compound, symmetry, lab value, method, cell volume per atom [Å³/atom]
BaSr3Be4F16, P1, -, r2SCAN, 13.2
Ti19N20, Cmmm, -, r2SCAN, 9.6
HfZrC, "P3m1, #156", -, r2SCAN, 17.0
Au3Zn, I4/mmm, Au3Zn (Cmce): volume 16.26 Å³/atom (diffraction), r2SCAN, 16.6
Sc2Se2S, C2/m, -, r2SCANh, 23.1
La3Ge2Si, "Cmcm, #63", -, r2SCAN, 26.7
Bi8W7Se12S14, "P3, #143", -, r2SCAN+rVV10, 24.7
Ba4Bi5As2, "P2/m, #10", -, r2SCAN+rVV10, 35.2
Mg3ZnN, "Pm-3m, #221", -, r2SCAN+rVV10, 15.2
LuHf2Re6, "R-3m, #166", -, r2SCAN, 17.4
Sc4P3, "I4/mmm, #139", -, r2SCAN, 20.6
MgZn2O3, "P61, #169", -, r2SCAN, 11.8